Calculated properties

According to r2SCAN0, tetragonal BNi2 (space group I4/mcm) has a lattice parameter along the a axis of 4.864 Å and a c of 4.221 Å. Experimentally, it has a = 4.991, c = 4.247 Å (XRD). According to BEEF-vdW, spinel ZnGa2O4 (space group Fd-3m) (remark: without LO-TO splitting) has a highest phonon wavenumber at q = 0 (without LO–TO splitting) of 654 cm^-1. In experiments on it, the highest zone-centre phonon is 714 cm⁻¹ (Raman).